Q: What does PET-OMAD-S (machine-learned potential) give for Zn₂MgS₂Se (space group P3m1, #156)?
A: The lowest optical phonon frequency at Γ (imaginary shown as negative) is 49.41 cm-1.

Q: What does GGA-PBEsol give for the neutral point defect Ge_Si (site 3 of 5) in Ge₃Si₅ (space group P3m1, #156) (simulation box of 32 atoms)?
A: The mean outward NN displacement Δr around the defect is 0.034 angstrom and the maximum change in position of a host atom is 0.042 angstrom.

Task: estimate the GGA-PBE result for a (112̄0)-oriented surface of PbSb2O6-type calcium metaantimonate (10.5 Å slab).
Answer: electron affinity (EA) 5.31 eV

Task: estimate the GGA-PBE result for a (100)-oriented surface of Pd₃Na (space group I4/mmm, #139) (3.9 Å slab).
Answer: theoretical band gap E_g 0.00 eV

Task: estimate the r²SCAN result for a 2D form of alpha-tin selenide (1 ML).
Answer: electron affinity (EA) 3.31 eV
In experiments on SnSe (orthorhombic (GeS-type, Pnma)), the electron affinity is 4.03 eV ((100) face, photoemission plus optical absorption).

Q: What does HSEsol give for SnGeSe4 (space group C2/m) (remark: doubtful: the step to a band edge, which was taken from another method's bands, may not hold here)?
A: The theoretical E_g^dir is 0.812 eV.

Task: estimate the GGA-PBEsol result for a (101̄1)-oriented surface of AlCu₄ (space group R3̄m, #166) (6.8 Å slab).
Answer: surface energy per unit area 1.44 J/m2

Task: estimate the rev-vdW-DF2 result for the point defect As_Se in 1T-titanium diselenide (on 1 of 18 sublattice sites).
Answer: density of electronic states g(E) within roughly 0.4 eV on either side of the Fermi level 0.352 states/eV per atom

Q: What does HSE06 give for a (101̄0)-oriented surface of GaAl₅N₆ (space group P31m, #157) (4.7 Å slab)?
A: The electron affinity (EA) is 2.98 eV.

Task: estimate the GGA-PBEsol result for VScGe₄ (space group F222, #22).
Answer: density of electronic states g(E) within roughly 0.2 eV on either side of the Fermi level 0.426 states/eV per atom

Q: What does r²SCAN give for a (100)-oriented surface of Na₂KAsO₄ (space group I4̄2m, #121) (11.5 Å slab)?
A: The E_vac − E_VBM is 6.57 eV.

Q: What does PET-OMAD-S (machine-learned potential) give for Sb₄Se₃S₃ (space group Cm, #8) (remark: doubtful: it includes the strain energy of another functional's geometry)?
A: The mixing enthalpy with respect to R3̄m Sb₂S₃ and R3̄m Sb₂Se₃ is 6.129 meV per atom.

Q: What does r²SCAN give for rock-salt InN (space group Fm-3m)?
A: The volume per atom is 12.7 Å^3/atom.
Experiment gives InN (P63mc) a volume of 15.39 Å³/atom (diffraction).

Q: What does GGA-PBE give for the (001) surface of β-GaAlO3 (space group C2/m) (5.6 Å film)?
A: The electron affinity (EA) is 5.34 eV.

Q: What does SCAN give for SnHfLaNaO₆ (space group I4̄, #82) (remark: doubtful)?
A: The reciprocal of the direction-averaged inverse hole effective mass is 1.749 m₀.

Task: estimate the r²SCAN result for the point defect C_N (site 2 of 2) in Al₅ScN₆ (space group C2/m, #12) (on 1 of 18 sublattice sites).
Answer: lattice parameter a 5.067 angstrom, b lattice parameter 8.793 angstrom, length of lattice vector c 5.072 angstrom, doped-site bond distance d_avg, averaged over the 6 nearest neighbours 2.085 angstrom and change in average atomic volume 0.882 %